crystal & space group & system & functional & remark & result & experiment \\
\hline
Be2Ir4GaAl & R-3m & - & r2SCAN & - & density of states within about 0.2 eV of the Fermi level 0.221 states/eV per atom & - \\
Al1 As3 In2 & P3m1 & - & MACE-MPA-0 (machine-learned potential) & - & energy of formation -0.30 eV/atom & - \\
ordered Ba₀.₅Sr₀.₅ZrO₃ & Amm2 & - & PBEsol & - & lattice constant a 8.297 Å; lattice constant b 5.870 Å; lattice constant c 5.883 Å; density 5.835 g/cm³; mean distance to the nearest neighbour 2.207 Å & - \\
ordered In₀.₅GaAl₀.₅S₃ & R3 & - & PBE & - & volume 19.4 Å³/atom & - \\
CrTaO₄ (chromium tantalate) & I4₁md & - & r2SCAN & - & largest spin moment on one atom 2.880 μB & - \\
Al2 Ga1 N1 P2 & Imm2 & - & PBE & - & energy of formation -0.57 eV/atom & - \\
CrSb (chromium antimonide) & F4̄3m & at 10 GPa & PBEsol & - & calculated band gap 0.00 eV & CrSb (P63/mmc) at ambient pressure: band gap = 0 eV (a metal, no gap) \\
Nb1 O8 Ru3 & Cmmm & uniaxial strain ε = -4.5% along [100] & SCAN & - & density of states within about 0.4 eV of the Fermi level 0.548 states/eV per atom & - \\
SnSi3CGe3 & Amm2 & -2% uniaxial strain along [010] & PET-OMat-S (machine-learned potential) & - & volume 19.1 Å³/atom & - \\
wurtzite cadmium selenide & - & - & MACE-MPA-0 (machine-learned potential) & - & elastic constant C44 11.23 GPa & C44 = 13.15 GPa (single crystal, 298 K) \\
Mn1 Ni6 Pt1 & P4/mmm & - & PBEsol & - & volume 11.2 Å³/atom & - \\
MoSSe & - & sheet & PET-OMAD-S (machine-learned potential) & without LO-TO splitting & top optical phonon 422 cm-1 & - \\
Janus SnSSe & P3m1 & - & GW (G0W0 from PBE) & - & calculated band gap 1.36 eV & SnSSe (alloy, P-3m1): band gap = 1.59 eV (nanostructure, diffuse reflectance) \\
Hf1 Ni2 Ta1 & P4/mmm & - & SevenNet-l3i5 (machine-learned potential) & - & volume 15.4 Å³/atom & - \\
S1 Se5 Sn3 & P3m1 & (0001)-plane biaxial strain: -2% & PBE+D3(BJ) & - & calculated band gap 0.42 eV & unstrained S1 Se5 Sn3 (alloy, P-3m1): optical gap = 1.41 eV (300 K, piezoreflectance) \\
Mn1 Nb1 O2 S2 & Pm & at 8 GPa & PW91 & doubtful & volume 14.1 Å³/atom & - \\
Mn1 S2 Zn1 & P3m1 & - & MACE-MPA-0 (machine-learned potential) & - & energy of formation -0.67 eV/atom & - \\
SiC (silicon carbide) & P6̄m2 & - & non-SCC DFTB (tight binding) & - & energy relative to the P3m1 structure 1214 meV/atom & - \\
C3 Hf1 Ti2 & I4/mmm & - & PBEsol & - & resistivity times mean free path, ρλ (in the basal plane) 33.24 10⁻¹⁶ Ω m²; resistivity times mean free path, ρλ (along c) 30.05 10⁻¹⁶ Ω m²; Poisson's ratio (Hill average) 0.210; longitudinal speed of sound in a polycrystal 7.933 km/s; transverse speed of sound in a polycrystal 4.805 km/s; elastic Debye temperature 716.0 K & - \\
BaPbZr2O6 & P4/mmm & - & PBEsol & doubtful: it includes the strain energy of another functional's geometry & energy of formation -2.94 eV/atom & - \\
ordered Cs₀.₅Li₀.₅NbSe₃ & R32 & - & PBE & - & density 5.229 g/cm³; mean distance to the nearest neighbour 2.658 Å; lattice constant a 7.082 Å; lattice constant c 17.53 Å; mean distance from the Cs site to its 3 nearest neighbours 3.323 Å & - \\
B2 sodium fluoride & - & - & PW91 & - & hole mass (harmonic mean over directions) 2.696 m_e & - \\
RbYS2 & R-3m & -2% biaxial strain in the (11-20) plane & PBEsol & - & volume 25.8 Å³/atom & unstrained RbYS2 (R-3m): volume = 26.95 Å³/atom (302 K, diffraction) \\
Mg1 O3 Zn2 & P6₃mc & - & PBE & - & energy of formation -1.85 eV/atom & - \\
Mo1 Si8 Ta2 Zr1 & C222 & - & PBE & - & energy of formation -0.44 eV/atom & - \\
Ag1 Cr2 Cu1 S8 Ti2 & Imm2 & uniaxial strain ε = +1% along [100] & PBEsol & - & volume 17.6 Å³/atom & - \\
GaAlO3 & R3m & +1.6% biaxial strain in the (11-20) plane, other dimensions held & PBEsol & - & mean distance to the nearest neighbour 1.909 Å; shortest distance from O to its first shell of neighbours 1.789 Å; longest distance from O to its first shell of neighbours 2.078 Å & - \\
Ge1 S2 Sb2 Te2 & Imm2 & - & PET-OMat-S (machine-learned potential) & - & lowest optical phonon at the zone centre (negative if imaginary) -115.2 cm⁻¹ & - \\
ordered Sr₀.₅Ca₀.₅CuO₂ & P4/mmm & (110)-plane biaxial strain: -3% & PET-OMat-S (machine-learned potential) & - & volume 12.2 Å³/atom & - \\
ordered AlSe₀.₅S₀.₅ & P6̄m2 & (0001)-plane biaxial strain: -1.2% & PBE+D3(BJ) & without LO-TO splitting & top optical phonon 492 cm-1 & - \\
ordered In₀.₈Ga₀.₂As & Imm2 & - & PBEsol & - & volume 27.0 Å³/atom & - \\
rhombohedral CsGeBr3 & R3m & - & PBE+D3 & - & volume 35.8 Å³/atom & - \\